First-principles data

crystal & symmetry & system & functional & result & observed \\
\hline
Al$_2$Hf$_2$O$_7$ & C2/m & - & HSE06 & calculated minimum direct band gap 5.388 eV & - \\
InSiTe$_3$ & P$\bar{3}$1m & biaxial ε$_∥$ = +1.6%, (0001) plane & HSE06+D3 & calculated minimum direct band gap 1.315 eV; strain energy per atom 4.763 meV atom⁻¹; avg. in-plane stress (+ = tension) 1.491 GPa & - \\
ordered Sc$_{0.75}$Al$_{0.25}$N & I4/mmm & - & LDA & calculated minimum direct band gap 0.244 eV & - \\
Ba4ZnCdAs4 & Cm & - & PBEsol & calculated minimum direct band gap 0.378 eV & - \\
In$_2$MgS$_3$Se & P1 & under uniaxial strain of +1.2% in the [100] direction & HSE06 & calculated minimum direct band gap 2.749 eV & - \\
ScInN2 & R3m & -1.5% biaxial strain in the (0001) plane & r²SCAN & calculated minimum direct band gap 1.706 eV & - \\
Ruddlesden–Popper Sr3Ti2O7 & I4/mmm & +1.6% biaxial strain in the (001) plane & AK13 & calculated minimum direct band gap 2.550 eV & - \\
CCsFO$_3$Sr & P$\bar{6}$m2 & biaxial ε$_∥$ = -0.75%, (11$\bar{2}$0) plane & DD-RSH-CAM & calculated minimum direct band gap 9.085 eV & - \\
Cd$_2$HgMgSe$_4$ & Pmm2 & with the lattice vectors of Cd$_2$HgMgS$_4$ & GW (G₀W₀@PBEsol) & calculated minimum direct band gap 1.524 eV & - \\
baddeleyite-type NNbO & P2$_1$/c & - & B1WC & calculated minimum direct band gap 2.895 eV & NNbO (P21/c): optical gap = 2.1 eV (at an unstated temperature, on a film) \\
K5AuI4 & I4/mmm & - & HISS & calculated minimum direct band gap 3.670 eV & - \\
HOScSe & P2$_1$/m & - & HSE06 & calculated minimum direct band gap 2.937 eV & - \\
Cd$_5$MgTe$_6$ & C222 & - & mTASK & calculated minimum direct band gap 2.442 eV & - \\
Al$_3$InP$_3$Sb & P3m1 & with the lattice vectors of InAl$_3$P$_3$As & r²SCAN & calculated minimum direct band gap 0.859 eV & - \\
Al$_3$As$_4$Ga$_2$P & R3m & - & HSE06 & calculated minimum direct band gap 2.022 eV; hole effective mass (harmonic mean over directions) 0.231 m0 & - \\
FeSi-type ruthenium monosilicide & - & under uniaxial strain of +3% in the [001] direction & HSE06 & calculated minimum direct band gap 0.801 eV; strain energy per atom 7.723 meV atom⁻¹; uniaxial stress (+ tensile, − compressive) 6.261 GPa & unstrained RuSi (P213): band gap = 0.31 eV (activated resistivity) \\
ZnCdSSe & Cm & - & HSE06 & calculated minimum direct band gap 2.142 eV & Cd0.5Zn0.5S0.5Se0.5 (wurtzite, P63mc): band gap = 2.43 eV (film, 300 K, optical transmission) \\
tetragonal Ge$_3$Ru$_2$ & - & under an applied pressure of 6 GPa & MN12-SX & calculated minimum direct band gap 1.242 eV & Ge3Ru2 (high-temperature, P-4c2) at ambient pressure: band gap = 0.34 eV (thermal gap) \\
Ba2SrS3 & P-3m1 & - & evGW0@r²SCAN & calculated minimum direct band gap 4.308 eV & - \\
AuFRb$_2$ & Cmcm & - & HSE06 & calculated minimum direct band gap 0.593 eV & - \\
chalcopyrite silver thiogallate & - & (001) plane strained biaxially by -4.5%, remaining dimensions unchanged & MS0 & calculated minimum direct band gap 1.734 eV & unstrained AgGaS2 (I-42d): band gap = 2.7 eV \\
Al4AsSb3 & P3m1 & - & HSE06@PBE & calculated minimum direct band gap 0.882 eV & - \\
GeO$_4$Sr$_3$ & Amm2 & - & HSE06 & calculated minimum direct band gap 3.037 eV & - \\
CLiNO & Cmcm & - & PBE0 & calculated minimum direct band gap 7.083 eV & - \\
CdZnGeSe4 & I-4 & +2.4% uniaxial strain along [100] & rSCAN & calculated minimum direct band gap 1.252 eV & - \\
Al2B3N5 & I-4m2 & +2% biaxial strain in the (100) plane, other dimensions held & HSE06 & calculated minimum direct band gap 4.549 eV; strain energy per atom 14.37 meV atom⁻¹; avg. in-plane stress (+ = tension) 15.08 GPa & - \\
Al3Tl2P3S3 & Pm & - & HSE06 & calculated minimum direct band gap 2.002 eV & - \\
HfS$_6$TiZr & Cm & under uniaxial strain of +1.2% in the [010] direction & HSE06+D3(BJ) & calculated minimum direct band gap 1.371 eV & - \\
CdMgO2 & P4/mmm & - & HSE06 & calculated minimum direct band gap 3.695 eV & - \\
hafnium disulfide & R$\bar{3}$m & under uniaxial strain of -0.5% in the [0001] direction & PBE0 & calculated minimum direct band gap 3.728 eV & - \\
Na$_2$RbSc$_3$Se$_6$ & Cm & - & HSE06 & calculated minimum direct band gap 2.933 eV & - \\
normal spinel magnesium aluminate & - & under uniaxial strain of -4.5% in the [111] direction & HSE06 & calculated minimum direct band gap 7.132 eV & - \\